tripod kagome Mg2Nd3Sb3O14 by HSE06 (remark: 4f levels left out) → calculated smallest direct gap 4.72 eV
Ir2Ba3O9 (#160) by r2SCAN → mass density 7.45 g/cm³, E_hull (compound itself excluded from the hull) 16 meV atom⁻¹, cohesive energy of the solid 5.18 eV per atom
WTa2C2 (#160) by a learned potential, on a structure that the potential relaxed and DFT didn't → V_MLIP (MLIP-relaxed geometry, not DFT-relaxed) 12.23 Å3/atom, formation energy from a machine-learning potential on its own relaxed structure without DFT relaxation -0.493 eV per atom, ΔE_MLIP vs. competing phases (MLIP-relaxed, not DFT-relaxed) 96 meV atom⁻¹
CuPN2 (#122), temperature: 300 by Boltzmann equation in r2SCAN → directionally averaged lattice thermal conductivity κL at 300 K from the r2SCAN phonon BTE 15.09 W/mK, minimum over directions of the r2SCAN lattice thermal conductivity (LTC) at 300 K 14.1 W/mK, max/min LTC anisotropy at 300 K (DFT-r2SCAN + BTE) 1.21, r2SCAN BTE mode-averaged phonon linewidth normalized by frequency at 300 K 2.36 %, r2SCAN BTE coherent share of κ_lat at 300 K 2.13 %
ordered Ga0.75Al0.25N (#31) by r2SCAN → E_form -0.90 eV per atom
defect chalcopyrite mercury thiogallate (#82) by DD-r2SCANH with spin-orbit coupling → lowest direct band-to-band transition energy minus band gap in DD-r2SCANH 0.00 eV
PbHfO3 (lead hafnate) (#87) by r2SCAN → magnetic moment per atom 0.00 Bohr magnetons per atom
ScAl4N5 (R3m) by HSE06 → calculated smallest direct gap 4.43 eV, mass density 3.32 g/cm³, E_hull (compound itself excluded from the hull) 160 meV atom⁻¹; vs experimental value: Al0.8Sc0.2N (alloy, P63mc): band gap = 5.0 eV (film, absorption edge from spectroscopic ellipsometry)
AlSiCN (#31), (100) facet by r2SCAN → surface energy σ 2.59 J m⁻²
AlW2Ta3 (#123), (103) facet by r2SCAN → surface energy σ 2.83 J m⁻²
BeCu (#166) by r2SCAN → E_form -0.07 eV per atom
Cs3Bi2V2O12As (#15) by PBEsol → E_form -1.93 eV per atom
Cu2YGdO4 (#164), temperature: 300 by r2SCAN → 4-phonon to total scattering rate ratio for heat-carrying modes (phonon BTE, r2SCAN, 300 K) 12.8 %, MFP below which phonons contribute 50% of κ_lat at 300 K (r²SCAN, BTE) 149.1 nm
diamond cubic silicon by r2SCAN → mass density 2.32 g/cm³, E_hull (compound itself excluded from the hull) -1 meV atom⁻¹, cohesive energy of the solid 4.67 eV per atom; vs experimental value: density = 2.33 g/cm³ (diamond type), cohesive energy = 4.68 eV per atom (diamond type, Born-Haber cycle)
AlGeTaO6 (#102) by r2SCAN → mass density 6.97 g/cm³, E_hull (compound itself excluded from the hull) 37 meV atom⁻¹, cohesive energy of the solid 6.32 eV per atom
ZnAs2Br2 (#166) by rev-vdW-DF2 → mass density 4.84 g/cm³, E_hull (compound itself excluded from the hull) 54 meV atom⁻¹
AuCdCuSiTe4 (#7) by r2SCAN+rVV10 → κL along a at 300 K (BTE, r2SCAN) 0.55 W/mK, BTE-calculated b-direction phonon thermal conductivity κph at 300 K in r2SCAN 0.42 W/mK, r2SCAN BTE lattice thermal conductivity along c at 300 K 0.43 W/mK, MFP below which phonons contribute 50% of κ_lat at 300 K (r²SCAN, BTE) 19.8 nm, lattice contribution to the thermal conductivity at 300 K (directional average, single isotope per element, r2SCAN + BTE) 0.48 W/mK, 4-phonon to total scattering rate ratio for heat-carrying modes (phonon BTE, r2SCAN, 300 K) 27.8 %
CuBe4O5 (C2) by r2SCAN+U → calculated smallest direct gap 1.64 eV
β-aluminum titanate by a learned potential, harmonic, on a structure that the potential relaxed and DFT didn't → lowest Γ-point optical phonon frequency from a machine-learned potential (negative if imaginary) 171 1/cm, highest zone-centre mode wavenumber from an ML force field neglecting LO/TO splitting 920 1/cm, minimum phonon frequency over cell-doubling q-points with a machine-learned interatomic potential (negative values denote imaginary frequencies) 91 1/cm, largest imaginary phonon frequency from a machine-learning potential (given as negative, 0 if none) 0 1/cm, phonon ω_max (MLIP) 1007 1/cm, mean phonon frequency ⟨ω⟩ (MLIP) 466 1/cm
SnZrSi2Se6 (#149), start: r²SCAN, carriers: holes by G₀W₀@r2SCAN, with spin-orbit coupling where it matters, averaged at 300 K, over all directions → average effective mass of holes in one-shot GW 0.78 m0
jacobsite (manganese ferrite), temperature: 300, grain: 50 by r2SCAN+U → Γ_4ph/Γ_total of heat-carrying phonons at 300 K (r2SCAN+U, BTE) 4.5 %, phonon mean free path at 50% cumulative lattice thermal conductivity at 300 K (BTE, r2SCAN+U) 119.0 nm, fraction of bulk lattice thermal conductivity retained at a grain size of 50 nm (300 K, r2SCAN+U) 36 %
SrGaO3 (Pm-3m) by r2SCAN → G-modulus 33 GPa, Young's modulus E 92 GPa
CaSnO3 (calcium stannate) (#63), temperature: 300 by Boltzmann equation in PET-MAD, on a structure that the potential relaxed and DFT didn't → average lattice thermal conductivity at 300 K from the Boltzmann transport equation with a machine-learned potential 13.31 W/mK, lattice thermal conductivity along the most conductive direction at 300 K from the Boltzmann transport equation with a machine-learned potential 18.54 W/mK, lattice thermal conductivity along the least conductive direction at 300 K (BTE, machine-learned potential) 8.91 W/mK, lattice thermal conductivity anisotropy ratio κ_max/κ_min at 300 K (BTE, machine-learned potential) 2.08, directionally averaged lattice thermal conductivity κL of the isotopically pure crystal at 300 K from the phonon BTE with an ML potential 13.57 W/mK, MLIP-BTE average phonon linewidth normalized by frequency at 300 K 1.45 %; vs experimental value: CaSnO3 (Pnma): thermal conductivity = 0.0333 W/(cm K), or 3.33 W/(m K) (ceramic, 338.6 K, sample density 5.08 g/cm3, water absorption 0.57%, longitudinal heat flow)
ordered In0.5Al0.5N (#115), temperature: 300 by Boltzmann equation in the hybrid HSE06 → average lattice thermal conductivity at 300 K (HSE06) 115.0 W/mK, lattice contribution to the thermal conductivity at 300 K, minimized over direction (Boltzmann equation, HSE06 hybrid functional) 83.52 W/mK, κph anisotropy ratio (max/min, 300 K, HSE06-BTE) 1.56, avg. phonon linewidth/frequency (300 K, BTE, HSE06) 0.30 %, relative coherence contribution to the lattice thermal conductivity at 300 K (BTE, HSE06) 0.00 %